Calculated properties

compound; symmetry; system; theory; remark; result; experiment
the aqueous equilibrium [LaF(H2O)8]²⁺ ⇌ [LaF(OH)(H2O)6]⁺ + H2O + H⁺; -; -; r²SCAN-D4/SMD//B3LYP-D4 with 12 explicit outer waters; "the same calculation in ωB97M-V/SMD missed its lab check; the method's mean absolute error on like measurements is 2.6 log units"; pK_a at 25 °C 7.4; -
β-Si3N4(0001) with 6.0 OH/nm² and 6.0 NH/nm²; -; methoxo(methyl)bis(methylcyclopentadienyl)hafnium adsorbed, lateral cell area: 1.50 nm²; transition-state theory on ωB97M-V//r²SCAN+rVV10; "not checked against measurements; the slab has a lower form"; "Arrhenius Ea for molecular desorption at 250 °C 1.10 eV; log10[k_des,mol (s⁻¹)] at 150 °C 6.6; log10[k_des,mol (s⁻¹)] at 250 °C 9.1; log10[k_des,mol (s⁻¹)] at 350 °C 10.8; log10[k_des,mol (s⁻¹)] at 450 °C 12.0"; -
an N dangling bond (backed by three Ga) near the interface of Si3N4 on the polar faces of Al0.25Ga0.75N; -; 0.9 Å into the Al0.25Ga0.75N from interface 2, the N face, (000-1), of Al0.25Ga0.75N against Si3N4, total charge 0, reaction: N-H + H′2 → N-H′ + HH′; r²SCAN + harmonic transition-state theory; "one path at one site in one model; an end point may not be fully relaxed; more than one step, with one saddle converged; only H's modes are counted; no tunnelling; not checked against measurements"; "H/D KIE for the forward step at 125 °C 2.2; H/D KIE for the forward step at 400 °C 2.1"; -
WSi2 (tungsten disilicide); #139; -; PBEsol on rescaled r²SCAN geometries; -; bulk density of states at the Fermi energy 0.0730 states/(eV atom); -
aqueous oxidation of the Si-Si bond of Si(OH)3-SiH2BH3⁻ (a cluster model of boron-doped silicon) by peracetic acid; -; microsolvated by 3 additional waters, 1 mol/L etchant, concerted oxidation; PBE0-D3(BJ)/SMD//B3LYP-D4; this method missed its lab check; "effective activation Gibbs energy at 25 °C (maximum rise above the lowest preceding minimum, reactants included) 79.8 kJ mol⁻¹; log10 of the Eyring rate constant per bond (s⁻¹) at 25 °C and 1 M etchant -1.2"; -
bare Si(100) in the p(2×2) buckled-dimer reconstruction; -; "O atom (bonded to C, and to Si of the surface; O-C 1.31 Å, O-surface Si 1.83 Å) of intact adsorbed Cr(CO)6, surface coverage 0.85 nm⁻²"; r²SCAN on r²SCAN+rVV10 geometries; less sure, as electrons probably drifted into a level that the hole pulls down; "Bader charge of O with the core hole (hole charge included) -0.82 e; ΔN_Bader of the adsorbate (core-hole state minus ground state, overestimates charge transfer) 0.35"; -
clean AlN(10-10) surface; -; "surface Al atom (bonded to 3 N, and to Cl of the adsorbate; level with the adsorbate-free surface's top heavy atom) beside intact adsorbed MoO2Cl2, surface coverage 1.08 nm⁻²"; PBEsol ΔSCF on r²SCAN+rVV10 geometries; "its lab check passed, but had no case like this; partly dissociated, with a bond stretched by over 18%; at best metastable, as a reacted form is lower"; EB(Al 2p3/2) − EB(substrate Al 2p3/2) 1.18 eV; -
R-type (parallel) bilayer InSe sliding from the AbbA BccB state to the AbbA CaaC state; -; under a normal load of 8 GPa, stacking sequence read from the bottom, uppercase = anion; LDA; the same calculation in r2SCAN+rVV10 missed its lab check; Frenkel–Kontorova width of a shear-type domain wall 1.39 nm; -
the gas-phase reaction Rh(iPr-amd)(chd) → Rh(chd) + iPr-amd; -; chd: 1,3-cyclohexadiene, iPr-amd: N,N'-diisopropylacetamidinato; a collision-limit estimate on CCSD(T)//PBE0-D3(BJ); "not checked against measurements; a structure keeps a stray imaginary mode"; "log10 of the upper-bound first-order rate constant (s⁻¹) in the high-pressure limit at 200 °C -27.6; log10 of the upper-bound first-order rate constant (s⁻¹) in the high-pressure limit at 300 °C -19.0; log10 of the upper-bound first-order rate constant (s⁻¹) in the high-pressure limit at 400 °C -13.0"; -
amorphous Ga-Zn oxide (Ga:Zn = 5:1); -; "O atom (bonded to 3 Ga; 2.38 Å from the defect) at interstitial H (charge -1; as H on metal; nearest metals Ga at 1.7 Å, Ga at 2.0 Å, Ga at 2.2 Å, Ga at 2.7 Å and Ga at 2.9 Å)"; r²SCAN; "such values missed their lab check; a learned potential made the glass; usually not the lowest form at this charge"; "C_Q (e²qQ/h) of ¹⁷O 6.12 MHz; EFG asymmetry parameter η 0.13"; -
polar o-Hf0.25Zr0.75O2 with 3.12% of the cations replaced by Sr and 1.56% of the O sites left vacant as compensation; -; unstressed, one Zr24Hf7SrO63 special quasi-random structure, single-domain, long axis labelled 1, positive 3 along the polarization relative to the fluorite parent phase; LDA; not checked against measurements; "33 component of the piezoelectric strain tensor d -3.4 pm/V; 31 component of the piezoelectric strain tensor d -0.2 pm/V; 32 component of the piezoelectric strain tensor d -3.4 pm/V; 15 component of the piezoelectric strain tensor d -1.7 pm/V; 24 component of the piezoelectric strain tensor d 8.1 pm/V; thin-film piezoelectric coefficient d33,f along c, substrate-clamped -4.67 pm/V"; -
O interstitial in amorphous In-Zn-O (In:Zn = 1:3); -; at a site where it rests at charge 0 as a peroxide ion, with O bonded to Zn at 1.99 Å, In at 2.20 Å, In at 2.52 Å, and O bonded to Zn at 1.95 Å, In at 2.14 Å; DD-PBE0; "a learned potential made the glass; not checked against measurements, and a related check on crystals missed; a single hole may be bound too weakly; one site in one model"; effective correlation energy U -0.52 eV; -
amorphous SiO2 surface with an OH density of 4.1 nm⁻²; -; hexamethyldisilazane adsorbed, lateral cell area: 1.45 nm²; optB88-vdW//r²SCAN+rVV10; "not checked against measurements; one patch of a glass that a learned potential made; the reference surface relaxed to a lower form; the slab has a lower form"; adsorption energy for molecular (undissociated) adsorption, negative if favourable -1.38 eV; -
bare (110) surface of rutile SnO2; -; reaction Sn* + 2 AlCl3(g) → [2 Al in Sn's place, with 2 Cl adsorbed]* + SnCl4(g) at a top Sn atom (originally bonded to 5 O), lateral cell area of 1.29 nm²; rev-vdW-DF2//r²SCAN+rVV10; "not checked against measurements; sensitive to the slab's thickness; the new atom lies far from the old one's site"; reaction energy of the conversion -4.49 eV; -
gas-phase ligand exchange between Zn(C2H5)2 and BH3 to form ZnH(C2H5) and BH2CH2CH3; -; -; r²SCAN-D4//ωB97X-D3(BJ); not checked against measurements; enthalpy change of the reaction at 298 K -42.8 kJ mol⁻¹; -
SiH3SiH2 on (CH3)3CN-precovered Mo(110) (2.9 (CH3)3CN/nm²); -; simulation cell of 1.75 nm² in the surface plane; rev-vdW-DF2; an adsorbed state may be short-lived; "shortest Si-Mo distance (adsorbate Si, surface Mo) 2.49 Å; shortest H-Mo distance (adsorbate H, surface Mo) 1.84 Å; maximum Si–H bond distance in the adsorbate 1.73 Å; adsorbate Si–Si bond length 2.37 Å"; -
wurtzite ZnO alloyed with Cd at 8.33% of the cation sites; -; fully relaxed, one Zn44Cd4O48 SQS, uniform switching through the layered hexagonal (P6_3/mmc) structure; HSE06 on r²SCAN+rVV10 geometries; -; computed Eg (at the transition state) 2.51 eV; -
HBr-treated bixbyite In2O3(111) (bare before treatment, 6.8 HBr/nm² adsorbed); -; reaction HBr(g) → HBr(surface, split or whole), lateral cell area of 1.78 nm²; HSE06//r²SCAN+rVV10; "not checked against measurements; a rebuilt layer, which a real surface needn't reach"; "ΔEr averaged over coverage from 0 to this value -1.61 eV; ΔEr averaged over the coverage interval starting at 5.1 nm⁻² and ending at this coverage -1.25 eV"; -
zincblende gallium(III) phosphide; #216; Zn_Ga, most favourable atomic arrangement for each defect charge; r²SCAN; not checked against measurements; diagonal component of the isotropic elastic dipole tensor, P11 = P22 = P33 (charge state -1, EF at VBM, positive for lattice expansion) -0.7 eV; -
layered hexagonal Al0.75Sc0.25N doped with 2.08 cat% B, held flat; -; relaxed lattice parameters and positions (zero stress), one Al35Sc12BN48 SQS, no configurational averaging; PBEsol; not checked against measurements; energy relative to the wurtzite-type (B4) structure 83.9 meV per formula unit; -
formation of HN(CH3)2* and Si* from SiN(CH3)2* and H* on the Si-terminated PtSi (011) facet (axis convention b < a < c); -; -; optB88-vdW//rev-vdW-DF2; not checked against measurements; ΔrE for separately adsorbed species 0.39 eV; -
the gas-phase dissociation InF2I → InF2 + I; -; -; B2GP-PLYP-D3(BJ)//ωB97X-D3(BJ); not checked against measurements; bond strength (BDE, 0 K) 2.62 eV; -
amorphous mixed oxide of indium, gallium and zinc in the atomic proportions 4:1:1; -; "Zn atom (bonded to 4 O; 3.74 Å from the defect) at an O vacancy (charge +2; the missing O was bonded to 1 In, 1 Ga and 2 Zn; nearest metals In at 2.3 Å, Zn at 2.4 Å, Zn at 2.5 Å, Ga at 3.1 Å and Zn at 3.2 Å)"; r²SCAN; "not checked against measurements; a learned potential made the glass; includes a lasting rearrangement of the glass; without the cell's charged background, about 0.2 eV higher per unit of positive charge; with the core hole its sign may differ"; "initial-state contribution to the Zn 1s binding energy shift from the average over Zn atoms in the defect-free film 0.32 eV; initial-state Zn 1s core-level shift (CLS) from the same atom's binding energy in the pristine structure 0.49 eV"; -
germanium (space group Fd-3m) substitutionally doped with arsenic to 8.1×10²⁰ atoms/cm³ (1.85 atomic percent); -; periodic charge-neutral doping, pristine r2SCAN lattice constants, SOC not included, using the L-valley conduction band edge; LAK on r²SCAN geometries; the same calculation in HSE06 missed its lab check; computed bandgap shift of the undoped host with the same number of added electrons and a uniform compensating background -0.008 eV; -
CH3CH(CH3)OH on the Si/Ti-terminated C54 TiSi2(131) surface (a < b < c setting); -; -; rev-vdW-DF2; -; "ZPE change on adsorption 0.03 eV; Bader charge on the adsorbate (net) 0.00 e; work function change upon adsorption at one adsorbate per 1.11 nm² -0.93 eV; highest unscaled harmonic adsorbate frequency ω_max 3565 cm^-1"; -
hydroxylated ZrO2(-111) in the monoclinic phase, with 4.5 bridging OH/nm²; -; "reaction O-H* + MoO2Cl2 → O-MoO2Cl* + HCl at a full inhibitor layer of trimethoxy(propyl)silane (bound by Si(nPr)(OMe)3 + H* → SiC5H13O2* + CH4O; 2.3 per nm²), less one molecule per cell,, 1.33 nm² slab cell, gas phase at 10 Pa"; transition-state theory on r²SCAN+rVV10; "not checked against measurements; with estimated vibrations"; "Ea for desorption of the gaseous product (Arrhenius, 400 °C) 0.42 eV; log10 of the prefactor of desorption of the gaseous product in s⁻¹ at 400 °C 15.2; log10 k_des (k_des in s⁻¹) for the gaseous product at 400 °C 12.1"; -
OH* + * → H* + O* on Si-terminated TaSi2(10-12), with * a surface site; -; -; r²SCAN+rVV10//rev-vdW-DF2; "not checked against measurements; the surface itself rearranges"; ΔrE for separately adsorbed species -0.70 eV; -
Hf6NiSb2; #189; -; r²SCAN; -; "a-axis lattice constant 7.671 Å; cell length c 3.618 Å"; a = 7.656, c = 3.621 Å (single crystal, single-crystal X-ray diffraction)
B2 nickel monoaluminide; #221; Li_Ni; r²SCAN; not checked against measurements; "defect relaxation volume 2.6 Å3; formation energy sensitivity to equibiaxial tensile strain in the (001) plane, ∂E_form/∂ε -21 meV/%; strain derivative of the defect formation energy under uniaxial tension along [100] -6 meV/%"; -
wurtzite gallium(III) nitride; -; Au_i, μi = μi(pure element) for every species; r²SCAN with HSE06 band edges; "a lower state may be missing; not checked against measurements"; "formation energy with the Fermi level at midgap 6.95 eV; stable charge state q at midgap EF 1 e"; -
pristine MgO(100); -; "etch step *Mg + *OH + HBr(g) → *Mg-Br + H2O(g) (HBr turning OH into H2O; once the site has reacted with 1 HBr), periodic slab with a lateral area of 1.41 nm²"; RPBE//r²SCAN+rVV10; "not checked against measurements; a barrierless path may exist"; "barrier height ΔE‡ above the adsorbed pre-reaction complex 0.95 eV; relative TS energy (separated reactants = 0) 0.70 eV; transition-state energy relative to the adsorbed products 0.06 eV; max(E_later − E_earlier) over all pairs of states on the reaction pathway, desorption included 0.95 eV"; -
gaseous SiH3(hmds); -; name: (bis(trimethylsilyl)amino)silane; binary-encounter-Bethe (BEB) theory on Hartree-Fock orbitals with an ωB97M-V threshold; not checked against measurements; "total electron ionization cross section at 10 eV 0.185 Å²; total electron ionization cross section at 12 eV 0.618 Å²; total electron ionization cross section at 15 eV 2.88 Å²; total electron ionization cross section at 20 eV 9.77 Å²; total electron ionization cross section at 30 eV 19.7 Å²; total electron ionization cross section at 50 eV 27.5 Å²"; -